{"formula": "SeTe2Zr3", "sg": "C2/m", "xc": "BEEF-vdW", "volume per atom [Å³ per atom]": 25.5}
{"formula": "Ta2CrMn", "sg": "Fm-3m", "xc": "GGA-PBEsol", "volume per atom [Å³ per atom]": 14.1}
{"formula": "AlBNa2Se4", "sg": "I-4", "xc": "PBE0", "volume per atom [Å³ per atom]": 22.9}
{"formula": "C10H10Cl2CdN6O2", "sg": "P-1", "xc": "r2SCAN+D3(BJ)", "volume per atom [Å³ per atom]": 10.6}
{"formula": "Co6Ta5W", "sg": "Immm", "xc": "HSE", "remark": "doubtful: a missing or small moment may come from starting with too little spin, or none", "volume per atom [Å³ per atom]": 13.7}
{"formula": "thiophosphoryl fluoride", "sg": "Pmn21", "xc": "HSE06+D3", "volume per atom [Å³ per atom]": 19.9}
{"formula": "HgMgS2Se2Zn2", "sg": "Cm", "xc": "HISS+SOC", "volume per atom [Å³ per atom]": 23.2}
{"formula": "AuSbSr2", "sg": "Fm-3m", "xc": "r2SCAN+D3(BJ)", "volume per atom [Å³ per atom]": 30.0}
{"formula": "Cu2NiSn", "sg": "R3m", "case": "at 7.5 GPa", "expt.": "Cu2NiSn (Fm-3m) at ambient pressure: volume 13.26 Å³/atom (diffraction)", "xc": "GGA-PBEsol", "volume per atom [Å³ per atom]": 12.8}
{"formula": "NbCu3Al", "sg": "Cmcm", "case": "+1.5% uniaxial strain along [001]", "xc": "r²SCAN", "volume per atom [Å³ per atom]": 13.5}
{"formula": "AuBr4Cl2Cs2Cu", "sg": "I4/mmm", "xc": "HSE", "volume per atom [Å³ per atom]": 33.6}
{"formula": "bismuth nickelate", "sg": "R-3c", "xc": "r²SCAN", "volume per atom [Å³ per atom]": 11.0}
{"formula": "P2YbZn2", "sg": "P-3m1", "expt.": "volume 19.02 Å³/atom (diffraction)", "xc": "mBEEF", "volume per atom [Å³ per atom]": 18.8}
{"formula": "Bi2Si2O7", "sg": "Fd-3m", "xc": "HSE", "volume per atom [Å³ per atom]": 10.9}
{"formula": "AlCl6Mn", "sg": "C2/m", "xc": "r2SCAN+rVV10", "volume per atom [Å³ per atom]": 22.3}
{"formula": "Sc3Cu4", "sg": "I4/mmm", "xc": "GGA-PBEsol", "volume per atom [Å³ per atom]": 15.9}
{"formula": "As3Ga2In3Sb2", "sg": "Imm2", "case": "+3% uniaxial strain along [010]", "xc": "MACE-MPA-0 (machine-learned potential)", "volume per atom [Å³ per atom]": 30.1}
{"formula": "CaS6SnSr4", "sg": "C2/m", "xc": "GGA-PBEsol", "volume per atom [Å³ per atom]": 25.6}
{"formula": "pyrite-type platinum dioxide", "case": "+1.2% biaxial strain in the (111) plane", "xc": "r²SCAN", "volume per atom [Å³ per atom]": 10.2}
{"formula": "molybdenum ditelluride", "sg": "P-6m2", "expt.": "MoTe2 (P63/mmc): volume 24.96 Å³/atom (diffraction)", "xc": "rev-vdW-DF2", "volume per atom [Å³ per atom]": 26.3}
{"formula": "InTe2", "sg": "C2/m", "xc": "GGA-PBEsol", "volume per atom [Å³ per atom]": 30.1}
{"formula": "NaNbO6W", "sg": "P-421m", "case": "+1% biaxial strain in the (001) plane", "xc": "HSE", "volume per atom [Å³ per atom]": 12.6}
{"formula": "WVSTe3", "sg": "P3m1", "xc": "rev-vdW-DF2", "volume per atom [Å³ per atom]": 23.3}
{"formula": "Zn2PtO4", "sg": "Cmmm", "xc": "LDA", "volume per atom [Å³ per atom]": 11.1}